Crystal, Space group, System, Functional, Remark, Result, measured
Ge2PbSi, "I-42d, #122", -, PET-OMAD-S (machine-learned potential), -, formation enthalpy 0.17 eV per atom, -
3R-MoTe2, -, "2D form, N = 3 layers", r2SCAN+rVV10, -, cleaving energy 0.36 J/m^2, -
B2CrFe, "Pmc21, #26", "(010) face, 4.1-Å-thick slab", PBEsol, doubtful, surface energy 3.63 J/m^2, -
2H-Te2W, -, at a (0001) biaxial strain of +2.4%, rev-vdW-DF2, -, a 3.621 Å; lattice parameter c 13.95 Å, -
PdNiSi, P31m, "Sn substituting for Si (next to 3 Ni and 6 Pd), 1 in 9", LDA, -, substitution energy E_sub 1.20 eV, -
As3B2Ga, "P3m1, #156", -, SCAN, -, theoretical largest spacing between adjacent energy levels near the Fermi level 0.388 eV; theoretical ε(lowest unoccupied) − ε(highest occupied) 0.388 eV, -
CdMgO4Zn2, "Pm, #6", -, PBEsol, -, harmonic mean of the directional hole effective masses 0.525 m₀; Hill shear modulus 32.93 GPa; Young's modulus E in the Hill approximation 90.89 GPa; max. Γ phonon freq. (computed cell) 556.0 cm^-1; mixing energy relative to MgZn3O4 and MgCd3O4 in the Pm structure 18.32 meV/atom; Poisson's ratio (Voigt–Reuss–Hill average) 0.380, -
MnS3Sb, "R-3, #148", "neutral vacancy on the sulfur sublattice, relative to the pure elements, supercell of 30 atoms", r2SCAN+rVV10, doubtful: it includes the strain energy of another functional's geometry, energy of formation 0.56 eV, -
ordered Cd0.5Zn0.5S, "R3m, #160", "(11-20) face, 11.8-Å-thick slab", PBEsol, -, electron affinity χ 4.19 eV, -
ordered Sn0.5Si0.5O2, "Cmmm, #65", "neutral vacancy on the tin sublattice, -1.5% biaxial strain in the (010) plane ({110} in the parent tetragonal cell), 24-atom supercell, referenced to the pure elements", PBE+D3(BJ), -, energy of formation 7.86 eV, -
MgH2MoO5, P-1, -, PBEsol, -, a 5.652 Å; unit-cell parameter b 5.777 Å; lattice parameter c 6.895 Å; theoretical density 3.190 g/cm³; mean nearest-neighbour (NN) spacing 1.536 Å; mean interatomic distance between molybdenum and its 4 nearest neighbouring atoms 1.770 Å, "a = 5.662, b = 5.861, c = 6.869 Å (diffraction, on the paper's own axes)"
In3Na2PbSn2, "Pmmm, #47", -, PET-OMat-S (machine-learned potential), -, average volume per atom 27.3 Å^3/atom, -